DFT results

(001) Hf4 N4 Ta1 surface (space group I4/m), film thickness 6.8 Å / PBEsol / surface energy 1.87 J/m²
Hf2InN (space group R3m), (11-20) surface, 4.8 Å film / HSE06 (remark: doubtful: it includes the strain energy of another functional's geometry) / surface energy 1.79 J/m²
ordered Cd0.25Zn0.75Se0.5Te0.5 (space group Cm) / HSE06 / lattice constant a 15.79 Å / lattice constant b 4.260 Å / lattice constant c 7.395 Å / density 5.447 g/cm³ / mean distance to the nearest neighbour 2.540 Å / β of the conventional cell 117.8 °
ordered Sb2S0.5Se0.5Te2, neutral Vac_Sb defect (site 2 of 4) in a sheet, periodic cell with 20 atoms / HSE06 / calculated widest gap near the Fermi level 0.793 eV / calculated gap between filled and empty levels 0.000 eV
S8 Ta1 V2 W1 (space group Pmm2), Sb_V defect (site 1 of 2), substituted fraction x = 1/4 / HSE06 (remark: doubtful) / net spin moment of the cell 1.363 μB
Al1 Fe1 Ru1 Ti1 (space group F-43m), Os_Ru defect, substituted fraction x = 1/8 / r2SCAN (remark: doubtful: it includes the strain energy of another functional's geometry) / substitution energy 0.20 eV
Cu6 Ni1 Ru2 (space group Immm) / PBEsol / density of states within about 0.4 eV of the Fermi level 0.986 states/eV per atom / energy of mixing from NiCu8 and NiRu8 in the I4/mmm structure 214.2 meV/atom
Ga1 Ti3 Zn2 (space group C2/m) / r2SCAN+D3(BJ) / density of states within about 0.4 eV of the Fermi level 0.819 states/eV per atom
Mg2ZnSb2 (space group P3m1), neutral Mg-on-Zn antisite, 45-atom cell / HSE06 / calculated widest gap near the Fermi level 0.343 eV / calculated gap between filled and empty levels 0.343 eV
Sc2Mn2Ga2C (space group C2/m), (100) surface, 8.7 Å film / r2SCAN / density of states within about 0.2 eV of the Fermi level 0.540 states/eV per atom / spin polarisation near the Fermi level 9.41 % / largest spin moment on one atom 3.655 μB
(11-20) Ge1 Nb1 Pt1 surface (space group P-6m2), film thickness 10.8 Å / HSE06 / work function 4.62 eV
(010) Be1 Hg1 S2 surface (space group Pmn21), film thickness 22.9 Å / r2SCAN / surface energy 0.35 J/m²
(010) Ag1 O8 Sc1 Te2 surface (space group Cmmm), film thickness 10.7 Å / HSE06 / electron affinity 5.55 eV
Ir5 V4 W1 (space group P4/mmm) / r2SCAN / density of states within about 0.2 eV of the Fermi level 0.919 states/eV per atom
ordered Hg0.5Zn0.5S (space group R3m) / r2SCAN / volume 22.6 Å³ per atom
Sc3 Se2 Si1 (space group C2/c) / PBEsol / density of states within about 0.4 eV of the Fermi level 0.320 states/eV per atom
(10-10) Cu4 Si2 Ti3 surface (space group P-62m), film thickness 20.9 Å / LDA (remark: doubtful: it includes the strain energy of another functional's geometry) / surface energy 2.53 J/m²
C9 Ge5 Si2 (space group Pm), Li_Si defect (next to 1 C), 12.5% Li substitution / PBEsol / lattice constant a 5.975 Å / lattice constant b 2.794 Å / lattice constant c 11.07 Å / mean distance from the doped site to its nearest neighbour 1.974 Å / change in volume per atom -0.224 %
(11-20) F1 Lu1 S1 surface (space group R-3m), film thickness 3.9 Å / PBEsol / calculated smallest direct gap 3.070 eV
Al5 Ga1 Se6 (space group Cm) / r2SCAN+D3(BJ) / formation energy -0.80 eV per atom
beta-indium(II) selenide, Si_In defect, substituted fraction x = 1/16 / HSE06+D3(BJ) (remark: doubtful) / calculated widest gap near the Fermi level 0.794 eV; vs measured: undoped InSe (P63/mmc): band gap = 1.34 eV (single crystal, 17 K, optical absorption edge)
La3 S2 Se1 (space group P-3m1), neutral Vac_La defect (next to 6 S), periodic cell with 24 atoms / AM05 / density of states within about 0.4 eV of the Fermi level 0.517 states/eV per atom
Ba2PdSn6 (space group P-3m1), (10-10) surface, 5.9 Å film / PET-OMAD-S (machine-learned potential) / surface energy 0.40 J/m²
(110) Pt1 Rh1 Sc1 Y1 surface (space group P4mm), film thickness 4.7 Å / r2SCAN / work function 3.35 eV
(110) Sc4 Y1 surface (space group I4/m), film thickness 15.5 Å / r2SCAN / surface energy 1.31 J/m²
C4 Hf2 Ti3 (space group C2/m), Si_C defect (next to 1 Hf and 5 Ti), substituted fraction x = 1/12 / r2SCAN+D3(BJ) / density of states within about 0.4 eV of the Fermi level 0.282 states/eV per atom
Pt1 Ru1 W2 (space group I4/mmm) / PET-OMat-S (machine-learned potential) / bulk modulus 299 GPa
Eu1 Pd3, (111)-cut slab, ~7 Å thick, outermost Eu replaced by Y / HSE06 / density of states within about 0.2 eV of the Fermi level 0.271 states/eV per atom / spin polarisation near the Fermi level 15.11 % / largest spin moment on one atom 6.107 μB
Ga3 Pt1 Ru2 (space group Cmmm) / r2SCAN / volume 13.8 Å³ per atom
HfSeTe (space group Cm), sheet, 2 layers / HSE06+D3(BJ) / ionization energy 5.07 eV
In2Al2PAs3 (space group P3m1), (11-20) surface, 4.1 Å film / HSE06 / calculated band gap 2.67 eV
Pd1 Ru1 Sc2 (space group P4/mmm), Nb_Sc defect, substituted fraction x = 1/16 / PBEsol / density of states within about 0.4 eV of the Fermi level 0.447 states/eV per atom